LiNbO3-type MnSnO3 | DFT-PBEsol | lattice constant a: 5.363 Å | lattice constant c: 14.07 Å | density: 6.299 g/cm³ | mean distance to the nearest neighbour: 2.060 Å | shortest distance from Sn to its first shell of neighbours: 2.059 Å | longest distance from Sn to its first shell of neighbours: 2.133 Å
TaNbS5 (P1) | MACE-MPA-0+D3(BJ) (machine-learned potential) | formation energy: -0.8 eV per atom
Pb2SSe, free-standing 2D crystal, -2% uniaxial strain in its plane, at right angles to a shortest lattice vector | HSE06@PBE (remark: doubtful) | ionization potential: 4.6 eV
WMoSe4 (P-6m2), +4.5% biaxial strain in the (0001) plane | r2SCAN+rVV10 (remark: without LO-TO splitting) | highest zone-center phonon frequency: 337 cm⁻¹
Sb2SeTe2 (R3m), -0.8% biaxial strain in the (0001) plane | PBE+D3(BJ) | strain normal to the (0001) plane: 0.934 %
Ba2CaWO6 (I4/m), +2.4% biaxial strain in the (110) plane | DFT-PBE | volume: 16 Å³ per atom [experimental value: unstrained Ba2CaWO6 (I4/m): volume = 14.76 Å³/atom (diffraction)]
GeSi5 (P3m1), at 2 GPa | Tersoff (force field) | lowest optical phonon at the zone centre (negative if imaginary): 116.2 cm⁻¹
HfZrNbN3 (P3m1), +3% uniaxial strain along [0001] | DFT-PBEsol | density of states within about 0.2 eV of the Fermi level: 0.340 states/eV per atom | uniaxial stress, positive in tension: 9.972 GPa
WSSe (P-6m2), on the lattice of ReSSe | vdW-DF-cx | computed band gap: 0.8 eV [experimental value: WSSe (P3m1): optical gap = 1.89 eV (film, 1 layer, 4 K, reflectance contrast and photoluminescence)]
RuSi (P213), on the lattice of FeSi | DFT-HSE06 (remark: doubtful: the step to a band edge, which was taken from another method's bands, may not hold here) | computed band gap: 0.5 eV
Cu2SnS3 (Cm), Cm order | LAK (remark: doubtful: it includes the strain energy of another functional's geometry) | formation energy: -0.4 eV per atom [experimental value: Cu2SnS3 (phase not stated): formation enthalpy = -263.79 kJ/mol (298 K, from measured reaction enthalpy plus reference data)]
Cs2Se (P63/mmc), at 2 GPa | DFT-PBE | hole mass (harmonic mean over directions): 0.810 m_e
Al6MoO12 (R-3), +3.38% shear strain between [11-20] and [1-100] | DFT-PBEsol (remark: doubtful) | mean electron effective mass: 4.25 electron masses
InGaAsP (Pmn21) | DFT-PBEsol | lowest optical phonon at the zone centre (negative if imaginary): 60.13 cm⁻¹
In2SSeTe (R3m) | DFT (LDA) | formation energy: -0.4 eV per atom
SnGeTe2 (Pmn21) | DFT (LDA) | volume: 28 Å³ per atom
Tb5MnBi3 (P63/mcm) | DFT-PBE | volume: 27 Å³ per atom
FePtNi3 (I4mm) | MS2 | density of states within about 0.2 eV of the Fermi level: 0.778 states/eV per atom | spin polarisation near the Fermi level: -53.55 % | largest spin moment on one atom: 2.918 μB
stannite-type Cu2ZnGeTe4, at 4 GPa | DFT-PBEsol | volume: 25 Å³ per atom
SnSiGe2O8 (P-1) | WC | computed smallest direct gap: 1.866 eV
Ba3ZnP2S (P4/mmm) | PBE+D3(BJ) | mean electron effective mass: 0.39 electron masses
RuCuAl (F-43m) | PET-MAD-S 1.6 (machine-learned potential) | lowest optical phonon at the zone centre (negative if imaginary): 206.6 cm⁻¹
HfNb3Si4 (Pm), +2.4% uniaxial strain along [100], other dimensions held | DFT-PBE | mean distance to the nearest neighbour: 2.552 Å | shortest distance from Hf to its first shell of neighbours: 2.688 Å | longest distance from Hf to its first shell of neighbours: 2.877 Å
monoclinic Ga2O3, +3% biaxial strain in the (100) plane | DFT-PBEsol | computed band gap: 2.0 eV [experimental value: unstrained Ga2O3 (C2/m): band gap = 4.66 eV]